Calculated properties

| formula | space group | system | theory | remark | result | measured |
|---|---|---|---|---|---|---|
| LaGaPBi | C2221 | - | HSE06 | doubtful | density of states within about 0.2 eV of the Fermi level 0.021 states/eV per atom | - |
| CrSn4C5 | P3m1, No. 156 | - | r2SCAN+rVV10 | - | volume 15 Å³/atom | - |
| PtTi | P213, No. 198 | - | PBEsol | - | lattice constant a 5.010 Å; density 12.83 g/cm³; mean distance to the nearest neighbour 2.658 Å; shortest distance from Pt to another atom 2.658 Å | - |
| UAu2B2C | I4/mmm, No. 139 | - | PBEsol | - | density of states within about 0.4 eV of the Fermi level 1.061 states/eV per atom; largest spin moment on one atom 2.038 μB | - |
| Y5BSe4 | I4/m, No. 87 | - | MACE-MPA-0 (machine-learned potential) | - | volume 23 Å³/atom | - |
| RaCrS2 | P4/nmm, No. 129 | - | LDA | - | bulk modulus 61 GPa | - |
| In4AlAsSb4 | R3m, No. 160 | - | PET-OMAD-S (machine-learned potential) | - | shear modulus (Hill average) 22.30 GPa; Young's modulus (Hill average) 57.53 GPa; elastic constant C11 79.12 GPa; elastic constant C12 29.21 GPa; elastic constant C13 27.51 GPa; elastic constant C33 84.36 GPa | - |
| Ti3Cu4 | I4/mmm | -2.4% uniaxial strain along [001], other dimensions held | r²SCAN | - | mean distance to the nearest neighbour 2.562 Å; shortest distance from Cu to its first shell of neighbours 2.529 Å; longest distance from Cu to its first shell of neighbours 3.115 Å | - |
| L12 Ni3Al | - | +0.8% uniaxial strain along [111] | r²SCAN | - | density of states within about 0.2 eV of the Fermi level 0.584 states/eV per atom; mean Fermi velocity 3.129 10⁵ m/s; spin polarisation near the Fermi level -64.66 %; largest spin moment on one atom 0.327 μB | unstrained Ni3Al (cubic Cu3Au type (L1_2), Pm-3m): ordered moment = 0.075 μB (for Ni, magnetisation) |
| MoRuIrO6 | P-3m1 | at 2 GPa | r²SCAN | - | change in volume -0.649 % | - |
| CoPtRu2Si5 | P3m1 | on the lattice of CoPtNi2Si5 | PBEsol | - | calculated band gap 0.0 eV | - |
| MgCdPd4Ga2 | P4/mmm | - | LDA | doubtful: it includes the strain energy of another functional's geometry | formation energy -0.6 eV/atom | - |
| Ti2MoN3 | Immm | - | PBEsol | - | density of states within about 0.2 eV of the Fermi level 0.449 states/eV per atom | - |
| YGaF6 | Fm-3m, No. 225 | - | AM05 | - | volume 17 Å³/atom | - |
| YAlGaN3 | Imm2, No. 44 | - | WC | - | calculated smallest direct gap 1.442 eV | - |
| NO2 | P-1, No. 2 | at 4.5 GPa | r2SCAN+D3(BJ) | doubtful | electron effective mass 2.41 m_e | - |
| NbMn8Fe3 | P3m1, No. 156 | - | PBEsol | doubtful | density of states within about 0.4 eV of the Fermi level 1.278 states/eV per atom; spin polarisation near the Fermi level -3.73 %; shear modulus (Hill average) 109.1 GPa; Young's modulus (Hill average) 281.6 GPa; elastic constant C11 388.6 GPa; elastic constant C12 157.0 GPa | - |
| AuScSe2 | P3m1 | - | PBEsol | doubtful | static dielectric constant 31 | - |
| 1T-TiTe2 | P-3m1 | - | rev-vdW-DF2 | - | elastic constant C13 18.21 GPa; elastic constant C33 47.28 GPa; elastic constant C44 20.14 GPa; Poisson's ratio (Hill average) 0.231 | - |
| UReB3 | P63/mmc, No. 194 | - | MACE-MPA-0 (machine-learned potential) | without LO-TO splitting | highest zone-center phonon 868 cm-1 | - |
| CaCoSb2 | P4/nmm, No. 129 | at 6 GPa | HSE06 | - | density of states within about 0.2 eV of the Fermi level 0.246 states/eV per atom; spin polarisation near the Fermi level 30.80 %; largest spin moment on one atom 1.762 μB | - |
| A15 V3Pd | Pm-3n | - | r²SCAN | doubtful | density of states within about 0.2 eV of the Fermi level 1.522 states/eV per atom | - |
| InGa6P3Sb4 | R3m, No. 160 | - | PET-OMat-S (machine-learned potential) | - | formation energy -0.2 eV/atom | - |
| Mn5Ni | Amm2, No. 38 | +1% uniaxial strain along [010] | BEEF-vdW | - | density of states within about 0.2 eV of the Fermi level 1.351 states/eV per atom | - |
| Ga6Al2Se5S3 | P3m1, No. 156 | at 4 GPa | GW (G0W0 from r2SCAN) | - | calculated band gap 1.6 eV | - |
| Zr6RuCd2 | P-62m, No. 189 | - | SevenNet-l3i5 (machine-learned potential) | without LO-TO splitting | highest zone-center phonon 158 cm-1 | - |
| BaCu2O2 | I41/amd | +1% uniaxial strain along [100] | PBEsol | - | electron effective mass 0.34 m_e | - |
| Cs2MgGeS4 | I-42m, No. 121 | - | PBEsol+D3 | - | volume 27 Å³/atom | - |
| ε-InSe | - | +2.4% uniaxial strain along [11-20] | evGW0@r2SCAN | - | calculated band gap 1.2 eV | unstrained InSe (P-6m2): band gap = 1.31 eV (4 K, near-band-edge photoluminescence peak) |
| V2Ta2Mo3 | C2/m | on the lattice of V2W2Mo3 | HSE06 | - | density of states within about 0.2 eV of the Fermi level 0.554 states/eV per atom | - |
| CSe2 | P-3m1, No. 164 | - | optB88-vdW | - | density of states within about 0.4 eV of the Fermi level 0.651 states/eV per atom; energy relative to the P42/mnm structure 632.1 meV/atom | - |
| Mn4FeIr3 | I4/mmm, No. 139 | - | PBEsol | - | density of states within about 0.2 eV of the Fermi level 0.777 states/eV per atom; spin polarisation near the Fermi level 75.61 %; shear modulus (Hill average) 99.46 GPa; Young's modulus (Hill average) 263.4 GPa; elastic constant C11 426.9 GPa; elastic constant C12 96.02 GPa | - |